SbNS2F6 [No. 12] / r²SCAN+D3(BJ) / a-axis lattice constant: 9.590 Å / unit-cell edge length c: 5.264 Å / theoretical density: 3.185 g/cc / nearest-neighbor distance averaged over all atoms: 1.773 Å / β angle of the conventional unit cell: 90.60 degrees / shortest bond length from F to its first coordination sphere: 1.892 Å [measured: a = 9.74, b = 6.644, c = 5.334 Å (single crystal, 183.2 K, single-crystal X-ray diffraction, on the paper's own axes)]
Ti3Te5Se [R3] / optB88-vdW / lowest ω_opt(Γ) (< 0 if imaginary): 88.50 cm⁻¹
HfZrSnS6 [No. 8], (001) biaxial strain, ε = +1% / PET-MAD-S 1.6+D3(BJ) (machine-learned potential) (remark: without LO-TO splitting) / highest phonon wavenumber at q = 0 (without LO–TO splitting): 335 cm⁻¹
TiTaW2 [No. 216] / PBEsol / bulk modulus B0: 237 GPa
SnZnSe2 [No. 160] / r²SCAN+D3(BJ) / E_f: -0.50 eV per atom
Si6CSn3Ge2 [No. 5] / MS2 (remark: doubtful: it includes the strain energy of another functional's geometry) / E_f: 0.30 eV per atom
Ag2AsS3 [No. 44] / optB88-vdW / volume per atom: 22.9 Å³ per atom
Al4P3As [No. 160] / r2SCAN (remark: without LO-TO splitting) / highest phonon wavenumber at q = 0 (without LO–TO splitting): 466 cm⁻¹
CaPb2Br2Cl4 [Cm] / vdW-DF-C09 / volume per atom: 29.0 Å³ per atom
CdAuSn [F-43m] / r2SCAN (remark: without LO-TO splitting) / highest phonon wavenumber at q = 0 (without LO–TO splitting): 121 cm⁻¹
Na2PbSb2 [Ibam] / r²SCAN+SOC (remark: doubtful: it includes the strain energy of another functional's geometry) / E_f: -0.23 eV per atom
BaRh2GaAs [No. 107], (100) biaxial strain, ε = +0.5% / MS-PBEl / DOS near EF (about ±0.2 eV): 0.258 states/eV per atom
FePdCu2 [No. 99], +1% strain applied along the [100] axis / MACE-MPA-0 (machine-learned potential) / volume per atom: 13.0 Å³ per atom
Ir4SbAs3Te4 [No. 8] / MACE-MPA-0 (machine-learned potential) / maximum zone-centre vibrational frequency of the computational cell: 225.9 cm⁻¹ / ΔE_mix vs. Pmn21 IrAsTe and Pmn21 IrSbTe: 14.38 meV atom⁻¹
NiAs-type BaO [P63/mmc], -1% biaxial strain in the (10-10) plane / AM05 / volume per atom: 20.0 Å³ per atom
Pt4AgTiCu4 [No. 47], -4.5% biaxial strain in (100), no Poisson relaxation / r2SCAN / lowest ω_opt(Γ) (< 0 if imaginary): 51.51 cm⁻¹